DFT results

## Nb₂O₅ (space group Pbam, #55), at 10 GPa
GLLB-SC results
remark: doubtful
conduction-band effective mass: 0.78 m_0
measured: Nb2O5 (α): electron mass 4 m_e (oxygen-deficient, n-type, Seebeck effect)

## Rh3Si2 (space group P-3m1), +2% biaxial strain in the (0001) plane
r²SCAN results
mean density of states in a window of roughly ±0.2 eV centred on EF: 0.226 states/eV per atom
E_strain: 11.56 meV/atom
average in-plane stress (tensile positive): 6.661 GPa

## Mg₂Pb₃S₄Se (space group Imm2, #44), +3% biaxial strain in the (001) plane, other dimensions held
rev-vdW-DF2 results
conduction-band effective mass: 0.25 m_0

## In₄As₂NSb (space group Pm, #6)
PBE results
average volume per atom: 27 Å³/atom

## HfZr3C3N (space group R3m), -0.8% biaxial strain in the (11-20) plane
PET-OMat-S (machine-learned potential) results
average volume per atom: 13 Å³/atom

## BaHfN₂ (space group R3m, #160)
HSE06@PBE results
computed direct band gap: 3.360 eV
measured: BaHfN2 (P4/nmm): smallest direct gap 2.18 eV (298 K, diffuse reflectance)

## CoV₂O₅ (space group Cc, #9)
PBE+U results
largest on-site spin moment: 2.680 Bohr magnetons

## 2H-Ag
SCC-DFTB (tight binding) results
remark: without LO-TO splitting
ω_max(Γ): 106 cm^-1

## Zr₂AsN₂ (space group I4/mmm, #139), at 2 GPa
r²SCAN results
average volume per atom: 16 Å³/atom

## Cs₃ZnBr₅ (space group I4/mcm, #140)
PBEsol results
average volume per atom: 38 Å³/atom

## NbP (space group P-6m2)
PET-OMat-S (machine-learned potential) results
remark: without LO-TO splitting
ω_max(Γ): 363 cm^-1
measured: NbP (I41md): highest zone-centre phonon 391 cm⁻¹ (single crystal, Raman at room temperature)

## VMoN₂ (space group P3̄m1, #164), P-3m1 order with 12% unlike pairs
PBE results
remark: doubtful: it includes the strain energy of another functional's geometry
ΔEf: -0.8 eV/atom

## Cu2InGaSe4 (space group I-4), +2% biaxial strain in the (001) plane
PBE results
εzz (z normal to the (001) plane): -2.407 %

## MoTiN₂ (space group P6̄m2, #187)
PET-MAD-S 1.6 (machine-learned potential) results
isotropic shear modulus μ (Hill approximation): 172.2 GPa
E_VRH: 416.4 GPa
elastic modulus C11: 471.6 GPa
elastic modulus C12: 158.0 GPa
elastic modulus C13: 95.13 GPa
elastic modulus C33: 508.3 GPa

## CoAg₃ (space group Pmm2, #25)
PET-OMat-S (machine-learned potential) results
average volume per atom: 16 Å³/atom

## KCrS2 (space group R-3m), on the lattice of KTiS2
WC results
computed bandgap energy: 1.1 eV

## Li₃Bi (space group P6₃/mmc, #194), -2.4% uniaxial strain along [0001], other dimensions held
GLLB-SC results
hole conductivity effective mass (directional harmonic mean): 0.311 m_0

## Bi2Te2Se, sheet, +2% biaxial strain in its plane
r2SCAN+D3(BJ) results
ionization potential: 5.8 eV

## KLaSn₂O₆ (space group P4/mmm, #123)
LDA results
conduction-band effective mass: 0.23 m_0

## ZnMgBr₂I₂ (space group Pmm2, #25)
PBE+D3(BJ) results
crystallographic density Dx: 4.189 g/cm³
mean nearest-neighbour (NN) spacing: 2.555 Å
cell length a: 4.067 Å
length of lattice vector b: 4.098 Å
mean distance between the zinc site and the 4 closest atoms: 2.545 Å

## TaS2, sheet, +2% biaxial strain in its plane
PBE results
mean nearest-neighbour (NN) spacing: 2.493 Å
out-of-plane distance between the outermost atoms: 3.004 Å
shortest Ta–neighbor distance in the first coordination shell: 2.493 Å
longest Ta–neighbour distance in the first coordination sphere: 2.493 Å

## Sc₂InGaY₂N₆ (space group C2, #5)
PBE results
remark: doubtful: it includes the strain energy of another functional's geometry
ΔEf: -1.1 eV/atom

## In₂GaPAs₂ (space group Cm, #8), -0.5% uniaxial strain along [001]
PBE results
computed direct band gap: 0.175 eV

## HfPtSi (space group F-43m)
PET-OMat-S (machine-learned potential) results
ΔEf: -1.0 eV/atom